Relaxed structures from a DFT study of AlAs (F-43m) with Sn on 6.25% of the Al sites (1.4×10²¹ cm⁻³); periodic array of neutral dopants, at the undoped r2SCAN lattice

They can include metastable forms, forms that only their symmetry keeps from distorting, and reference structures, such as a clean host or a free molecule. Many lattices were held, and may come from another functional.

A doped cell (Al15SnAs16, net moment 0.7 μB), relaxed in r2SCAN on the undoped crystal's lattice:
{"group": "I-43m", "cell": {"a": 11.357}, "sites": [["Al", "6b", 0, 0, 0.5], ["Al", "24g", 0.0008, 0.2529, 0.7471], ["As", "8c", 0.1349, 0.1349, 0.1349], ["As", "24g", 0.1238, 0.1238, 0.6253], ["Sn", "2a", 0, 0, 0]]}

A doped cell (Al15SnAs16), relaxed in r2SCAN on the undoped crystal's lattice:
{"group": "I-43m", "cell": {"a": 11.357}, "sites": [["Al", "6b", 0, 0, 0.5], ["Al", "24g", 0.0012, 0.2528, 0.7472], ["As", "8c", 0.134, 0.134, 0.134], ["As", "24g", 0.124, 0.124, 0.6253], ["Sn", "2a", 0, 0, 0]]}
